{"formula": "triclinic K₃In₇Cl₁₀", "sg": "P1, triclinic", "xc": "DFT-PBEsol", "volume per atom [Å³ per atom]": 33}
{"formula": "tetragonal Tl₃Cu₄Te₄", "sg": "I4/mmm, tetragonal", "case": "no spin", "xc": "DFT-r2SCAN", "volume per atom [Å³ per atom]": 26}
{"formula": "orthorhombic K₂SnBi", "sg": "Pbcm, orthorhombic", "xc": "DFT-r2SCAN", "volume per atom [Å³ per atom]": 37}
{"formula": "orthorhombic ZnMn₂O₄", "sg": "Imma, orthorhombic", "xc": "DFT-PBE", "volume per atom [Å³ per atom]": 11, "experiment": "ZnMn2O4 (I41/amd): volume 10.80 Å³/atom (diffraction)"}
{"formula": "MnAlSi", "sg": "P4/nmm", "xc": "DFT-PBE", "volume per atom [Å³ per atom]": 12}
{"formula": "CoRhCl6", "sg": "C2", "xc": "r2SCAN+U", "volume per atom [Å³ per atom]": 23}
{"formula": "trigonal VMo₂N₃", "sg": "P3m1, trigonal", "xc": "DFT-r2SCAN", "volume per atom [Å³ per atom]": 10}
{"formula": "orthorhombic K₃Na₂Th₂F₁₃", "sg": "Amm2, orthorhombic", "xc": "DFT-r2SCAN", "volume per atom [Å³ per atom]": 15}
{"formula": "orthorhombic Li₇O₂Br₃", "sg": "Cmmm, orthorhombic", "xc": "DFT-PBE", "volume per atom [Å³ per atom]": 15, "experiment": "Li7O2Br3 (I4/mmm): volume 14.66 Å³/atom (diffraction)"}
{"formula": "monoclinic H₃B₇O₉", "sg": "C2, monoclinic", "xc": "DFT-PBE", "volume per atom [Å³ per atom]": 27}
{"formula": "triclinic LiH₅TeO₆", "sg": "P1, triclinic", "xc": "DFT-r2SCAN", "volume per atom [Å³ per atom]": 8}
{"formula": "monoclinic V₄Os₂BeGe", "sg": "Pm, monoclinic", "xc": "DFT-r2SCAN", "volume per atom [Å³ per atom]": 13}
{"formula": "tetragonal Pb₂InBr₅", "sg": "I4/mcm, tetragonal", "xc": "DFT-PBE", "volume per atom [Å³ per atom]": 33}
{"formula": "rhombohedral Tl₃AsSe₃", "sg": "R3m, rhombohedral", "xc": "r2SCAN+rVV10", "volume per atom [Å³ per atom]": 29, "experiment": "volume 28.50 Å³/atom (diffraction)"}
{"formula": "trigonal KCrF₃", "sg": "P3₁21, trigonal", "xc": "PBE+U", "volume per atom [Å³ per atom]": 16, "experiment": "KCrF3 (I4/mcm): volume 14.69 Å³/atom (diffraction)"}
{"formula": "monoclinic TlCo₂SbO₆", "sg": "C2/m, monoclinic", "xc": "r2SCAN+rVV10", "volume per atom [Å³ per atom]": 14}